underdense amorphous InGaZnO4 of density 4.75 g/cm³, O atom (bonded to 1 In and 2 Ga; 3.41 Å from the defect) at an O vacancy (charge +2; the missing O was bonded to 1 In, 1 Ga and 2 Zn; nearest metals Zn at 2.0 Å, Ga at 2.1 Å, Zn at 2.1 Å, In at 2.9 Å and Zn at 3.1 Å) / r2SCAN (remark: such values missed their lab check; a learned potential made the glass) / C_Q (e²qQ/h) of ¹⁷O: 6.21 MHz / EFG tensor asymmetry: 0.18
alpha-Al2O3, substitutional P on the Al site (P_Al), charge +1, spin 1/2, about C3 symmetry, nucleus: Al with 6 O at 1.83 to 1.97 Å, 3.67 Å from the atom with the most spin, mean of 3 alike / DD-PBE0 on HSE06 geometries (remark: this charge is never the stable one; the isotropic part lacks core polarization) / ²⁷Al isotropic hyperfine coupling constant: 4.93 MHz / axial hyperfine coupling constant b of ²⁷Al with A∥ = a + 2b: 0.90 MHz
NiCuSb2 (P-3m1) / r2SCAN / a: 4.063 Å / lattice parameter c: 5.110 Å [experiment: a = 4.057, c = 5.134 Å (300 K, synchrotron powder XRD)]
gas-phase ion-pair formation e⁻ + GeMe3(SiH3) → GeMe3⁺ + SiH3⁻ + e⁻ / r2SCAN-D4//ωB97X-D3(BJ) (remark: not checked against measurements) / minimum energy thermochemically required for the reaction at 0 K: 8.05 eV